| Crystal | Symmetry | System | Theory | Remark | Result | measured |
|---|---|---|---|---|---|---|
| magnesium zinc oxide (MgZnO₂) | P3̄m1 | +2.4% uniaxial strain along [11-20] | rigid-ion Morse (force field) | - | strain energy 4.266 meV/atom; uniaxial stress σ (positive in tension) 6.021 GPa | - |
| cotunnite-type CaH₂ | Pnma | - | PBE | - | hole conductivity effective mass (directional harmonic mean) 1.823 m0 | - |
| SnPb4C3Ge2 | P3m1 | - | PBE | - | mean atomic volume 23.5 Å³ per atom | - |
| strontium titanium oxide (SrTiO₃) | R3m | +2.25% biaxial strain in the (11-20) plane | r2SCANh | doubtful: the cells may differ in a second way, such as a distortion that only some of them made, so their differences needn't come from the stated change | calculated minimum direct band gap 4.063 eV | unstrained SrTiO3 (cubic perovskite, Pm-3m): smallest direct gap = 3.75 eV |
| α2-Ti₃Al | - | -2.25% biaxial strain in the (0001) plane, other dimensions held | PBEsol | without LO-TO splitting | highest-frequency Γ mode without LO–TO splitting 353 cm⁻¹ | - |
| Fe₉PtPd₂ intermetallic | P4/mmm | +1% biaxial strain in the (001) plane, other dimensions held | MACE-MPA-0 (machine-learned potential) | - | strain energy 2.417 meV/atom; average in-plane stress (tensile positive) 2.949 GPa | - |
| orthorhombic NiSi | Pnma | - | PBE | - | mean atomic volume 12.3 Å³ per atom | volume = 12.09 Å³/atom (diffraction) |
| barium strontium titanium oxide (BaSrTi₂O₆) | Cm | +3% biaxial strain in the (001) plane | PBEsol | - | lattice parameter a 5.748 Å; b lattice parameter 5.740 Å; c-axis lattice parameter 7.703 Å; ρ 5.444 g/cm^3; average distance from each atom to its closest neighbor 2.037 Å; shortest center-to-vertex distance in the O coordination polyhedron 1.857 Å | - |
| hafnium titanium oxide (HfTiO₄) | P4̄2₁m | +0.5% uniaxial strain along [100] | PBE | doubtful | average electron effective mass 3.42 m0 | - |
| PdNiIn₃ intermetallic | P3m1 | +0.75% uniaxial strain along [11-20] | PBEsol | - | strain averaged over the two transverse directions -0.236 % | - |
| CuIn₂GeO₆ | P6̄m2 | -1.2% biaxial strain in the (0001) plane | r²SCAN | - | N(E) within ~0.2 eV of EF 0.083 states/eV per atom; electron spin polarization in an energy window around EF -43.47 %; largest local spin magnetic moment μ_spin 0.755 μB; strain energy 2.541 meV/atom; average in-plane stress (tensile positive) -2.792 GPa | - |
| titanium tantalum niobium nitride (Ti₂Ta₃NbN₆) | P6̄m2 | - | SevenNet-l3i5 (machine-learned potential) | - | K0 285 GPa | - |